Computed values

[MS2] TaP [No. 225] (remark: without LO-TO splitting): top optical phonon = 264 cm-1; vs lab value: TaP (non-centrosymmetric body-centred tetragonal (NbAs type), I41md): highest zone-centre phonon 410.9 cm⁻¹ (single crystal, 300 K, polarized micro-Raman)
[PET-MAD-S 1.6 (machine-learned potential)] SiC [No. 156]: shear modulus (Hill average) = 164.6 GPa, Young's modulus (Hill average) = 387.1 GPa, elastic constant C11 = 459.8 GPa, elastic constant C12 = 101.8 GPa, elastic constant C13 = 37.31 GPa, elastic constant C33 = 520.9 GPa; vs lab value: SiC (phase not stated): Young's modulus 470 GPa (293 K); SiC (α, P63mc): shear modulus 177 GPa (ceramic, sintered)
[LDA] LiHgP [No. 216]: volume = 18.1 Å³/atom
[PBEsol+D3(BJ)] Zn6S4SeTe [No. 156] (remark: doubtful: it includes the strain energy of another functional's geometry): energy of formation = -0.69 eV/atom
[AM05+U] CdZnO2 [P3m1], at 20 GPa: computed band gap = 0.00 eV
[PBE+D3(BJ)] TiZr2TaSe8 [C2/m], +1.5% biaxial strain in the (100) plane: volume = 23.0 Å³/atom
[HSE06@PBE] ZnO: computed band gap = 2.45 eV; vs lab value: band gap 3.4 eV
[PBE+D3(BJ)] BiAsPI [No. 156]: volume = 26.3 Å³/atom
[MACE-MPA-0+D3(BJ) (machine-learned potential)] ScAlO3 [No. 155]: shear modulus (Hill average) = 101.4 GPa, Young's modulus (Hill average) = 259.9 GPa, elastic constant C11 = 363.8 GPa, elastic constant C12 = 150.3 GPa, elastic constant C13 = 116.3 GPa, elastic constant C33 = 301.4 GPa; vs lab value: ScAlO3 (perovskite, Pnma): shear modulus 140 GPa (isotropic aggregate)
[PBE] Al2Sn [I4/mmm], on the lattice of Al2Pb: mean distance to the nearest neighbour = 3.009 Å, mean distance from the Sn site to its 12 nearest neighbours = 3.267 Å
[PET-OMAD-S+D3(BJ) (machine-learned potential)] In4Te2SeS [Cm]: shear modulus (Hill average) = 15.29 GPa, Young's modulus (Hill average) = 39.55 GPa, Poisson's ratio (Hill average) = 0.293
[PET-OMat-S (machine-learned potential)] rock-salt LaS [Fm-3m] (remark: without LO-TO splitting): top optical phonon = 251 cm-1
[PBE0] ordered Hf0.25Zr0.5Ti0.25O2 [No. 10]: computed band gap = 4.71 eV
[PBEsol] LiAgP2Te6 [C2]: energy of formation = -0.04 eV/atom
[MACE-MPA-0 (machine-learned potential)] ordered In0.5Sc0.5N [No. 156]: volume = 15.2 Å³/atom
[PBE] HfTa2Mo3C6 [No. 6], +3.6% shear strain between [001] and [010]: density of states within about 0.4 eV of the Fermi level = 0.390 states/eV per atom
[r²SCAN] PbSrTi2O6 [No. 121]: volume = 12.1 Å³/atom
[WC] YSc2GaN4 [No. 166]: hole mass (harmonic mean over directions) = 0.575 m_e
[RPBE] Pd [Fm-3m], +0.5% uniaxial strain along [111]: density of states within about 0.2 eV of the Fermi level = 2.307 states/eV per atom, mean Fermi velocity = 2.586 10⁵ m/s, energy relative to the unstrained cell = 0.214 meV/atom, uniaxial stress, positive in tension = 0.830 GPa
[HSE06@PBE] Ta2O5 [Pmm2], at 20 GPa: computed band gap = 4.08 eV; vs lab value: Ta2O5 (Amm2) at ambient pressure: band gap 4.0 eV (powder, diffuse reflectance)
[r2SCAN+D3(BJ)] TaWSe4 [No. 187]: density of states within about 0.2 eV of the Fermi level = 0.393 states/eV per atom
[r²SCAN] BaSrRuO4 [No. 107], +2% biaxial strain in the (001) plane: density of states within about 0.2 eV of the Fermi level = 0.606 states/eV per atom
[PBEsol] LiZn [R-3m], at 6 GPa: lattice constant a = 2.607 Å, lattice constant c = 13.12 Å, density = 4.667 g/cm³, mean distance to the nearest neighbour = 2.607 Å, shortest distance from Zn to its first shell of neighbours = 2.607 Å, longest distance from Zn to its first shell of neighbours = 2.654 Å
[PBE] WIr [No. 123]: density of states within about 0.2 eV of the Fermi level = 0.440 states/eV per atom, mean Fermi velocity = 7.791 10⁵ m/s
[PBEsol] InAl5P2As4 [Pmm2], +2.4% biaxial strain in the (010) plane: hole mass (harmonic mean over directions) = 0.222 m_e, energy relative to the unstrained cell = 11.76 meV/atom, mean in-plane stress, positive in tension = 3.410 GPa
[SevenNet-l3i5 (machine-learned potential)] ordered RuSi0.25Ge0.75 [No. 146], on the lattice of Co4SiGe3: elastic constant C44 = 95.46 GPa, Poisson's ratio (Hill average) = 0.378, longitudinal speed of sound in a polycrystal = 6.774 km/s, transverse speed of sound in a polycrystal = 3.003 km/s, elastic Debye temperature = 439.8 K
[EAM (force field)] Ag3Cu3Al2 [R-3m]: volume = 15.3 Å³/atom
[r²SCAN] Pt4SiPb3 [No. 6] (remark: doubtful): lattice constant a = 6.737 Å, lattice constant b = 3.667 Å, β of the conventional cell = 95.38 °
[PBE] ordered Cd0.5Zn0.5In2O4 [No. 216]: lowest optical phonon at the zone centre (negative if imaginary) = 77.47 cm⁻¹, birefringence (extraordinary less ordinary index) = 0.000
[PBEsol] NbRu [No. 123]: density of states within about 0.2 eV of the Fermi level = 1.160 states/eV per atom, mean Fermi velocity = 4.564 10⁵ m/s, shear modulus (Hill average) = 57.80 GPa, Young's modulus (Hill average) = 161.2 GPa, elastic constant C11 = 331.1 GPa, elastic constant C12 = 223.3 GPa
[PET-OMat-S (machine-learned potential)] Cr2CoPd [P4/mmm]: volume = 12.2 Å³/atom
[r²SCAN] ZrNbSi4 [C2/m]: volume = 15.8 Å³/atom